Simulation summary

Q: What does PBE+D3(BJ) give for the (100) surface plane of ordered Ga$_{0.4}$Al$_{0.6}$As (I-4m2, #119) (4.1 Å film) (remark: doubtful: it includes the strain energy of another functional's geometry)?
A: The surface energy γ is 0.77 J/m².

Q: What does GGA-PBE give for the (100) surface of rutile CrO2 (P42/mnm) (11.0 Å film)?
A: The magnetic moment is 0.67 μB/atom.

Task: estimate the r2SCAN+D3(BJ) result for a two-dimensional crystal of ordered In$_{0.5}$Ga$_{0.5}$S (R3m, #160) (4 layers) (remark: doubtful).
Answer: electron affinity χ 4.09 eV

Q: What does PET-MAD-S 1.6 (machine-learned potential) give for HfSnS$_{4}$ (Imma, #74)?
A: The V/N is 23.5 A^3/atom.

Task: estimate the LAK result for a tin-for-aluminum substitution (SnAl) (site 2 of 3) in ordered Al$_{1.5}$Ga$_{0.5}$O$_{3}$ (R3, #146) (8.33% Sn).
Answer: cell spin magnetic moment 1 Bohr magnetons and maximum spin magnetic moment on a single atom 0.368 Bohr magnetons

Q: What does GGA-PBEsol give for the (11-20) surface plane of ordered Sr$_{0.25}$Ca$_{0.75}$O (R-3m, #166) (6.9 Å film)?
A: The mean nearest-neighbor separation is 2.238 angstrom, the height difference between the highest and lowest nuclei in the film is 5.387 angstrom and the minimum interatomic distance is 2.206 angstrom.

Q: What does rev-vdW-DF2 give for a two-dimensional crystal of orthorhombic GeS (Pnma, #62) (2 layers)?
A: The theoretical minimum direct energy gap is 1.400 eV.
As measured, bulk GeS (Pnma) has a smallest direct gap of 1.6 eV (single crystal, room-temperature absorption).

Q: What does WC give for the (11-20) surface plane of CoAg (R-3m, #166) (4.1 Å film)?
A: The density of electronic states g(E) within roughly 0.2 eV on either side of the Fermi level is 1.161 states/eV per atom, the near-E$_{F}$ spin polarization is -72.05 % and the maximum spin magnetic moment on a single atom is 1.989 Bohr magnetons.

Task: estimate the GGA-PBE result for a (11-20)-cut slab of ordered Cd$_{0.5}$Hg$_{0.5}$S (about 8 Å thick ({110} on the underlying cubic axes)).
Answer: VBM depth below vacuum 5.81 eV

Q: What does GGA-PBE give for S substituting for As (site 3 of 4) in Al6PAs4Sb (P3m1) (1 in 16)?
A: The theoretical energy separation between the highest filled and lowest empty states is 0.000 eV.

Task: estimate the PBEsol+SOC result for WGeSi (Cmcm, #63) (remark: doubtful: it includes the strain energy of another functional's geometry).
Answer: E$_{form}$ -0.19 eV atom⁻¹

Task: estimate the LDA result for LiNS$_{3}$ (R-3c, #167).
Answer: density of electronic states g(E) within roughly 0.4 eV on either side of the Fermi level 0.200 states/eV per atom